Simulation summary

PBEsol gives Co6HgSn (R-3m) an average volume per atom of 12.7 Å³ per atom.

PET-OMAD-S (machine-learned potential) gives CoAuNi2Si4 (Pm, monoclinic) (-2% equibiaxial strain in (001)) an average volume per atom of 12.6 Å³ per atom.

PBE predicts that Fe2Co3Cu3 (P-4m2, tetragonal) has an average volume per atom of 11.5 Å³ per atom.

PBE predicts that LiCuIBr (R3m) has an average volume per atom of 27.3 Å³ per atom.

SevenNet-l3i5 (machine-learned potential) predicts that double perovskite Cs2CuBiCl6 (Fm-3m) (at 4 GPa) has an average volume per atom of 26.9 Å³ per atom.

PBE predicts that MgZnSSe (Pmm2) has an average volume per atom of 23.4 Å³ per atom.

PBEsol gives Pd2In3Al (Cmmm) an average volume per atom of 20.3 Å³ per atom.

SevenNet-0 (machine-learned potential) gives cubic BaZrO3 (Pm-3m) (started as Amm2) an average volume per atom of 15.4 Å³ per atom. Experiment gives BaZrO3 (Pm-3m) a volume of 14.73 Å³/atom (diffraction).

r²SCAN gives m-HfO2 an average volume per atom of 11.4 Å³ per atom. Experiment gives HfO2 (P21/c) a volume of 11.53 Å³/atom (diffraction).

PET-OMAD-S (machine-learned potential) gives MgZn4O5 (R3m) (-2.25% biaxial strain in the (0001) plane) an average volume per atom of 11.5 Å³ per atom.

PET-OMat-S (machine-learned potential) gives BaYMn2O5 (P4/mmm, tetragonal) (-2.4% [001] uniaxial strain) (remark: not the ground state) an average volume per atom of 13.5 Å³ per atom. In the lab, unstrained BaYMn2O5 (P4/nmm) shows a volume of 13.08 Å³/atom (diffraction).

PBE+U gives Eu4PrB3O10 (Cm, monoclinic) an average volume per atom of 14.8 Å³ per atom.

WC gives wurtzite SiC an average volume per atom of 10.4 Å³ per atom. In the lab, it shows a volume of 10.34 Å³/atom (diffraction).

optB88-vdW predicts that Cd4SSeTe2 (P3m1, trigonal) (+1% [0001] uniaxial strain) has an average volume per atom of 32.2 Å³ per atom.

GFN1-xTB (tight binding) gives GaN (P6_3/mmc, hexagonal) (relaxed from the NiAs structure type) an average volume per atom of 11.3 Å³ per atom. Experiment gives GaN (P63mc) a volume of 11.52 Å³/atom (diffraction).

PBE+D3(BJ) gives TiWS3Se (P3m1, trigonal) an average volume per atom of 18.4 Å³ per atom.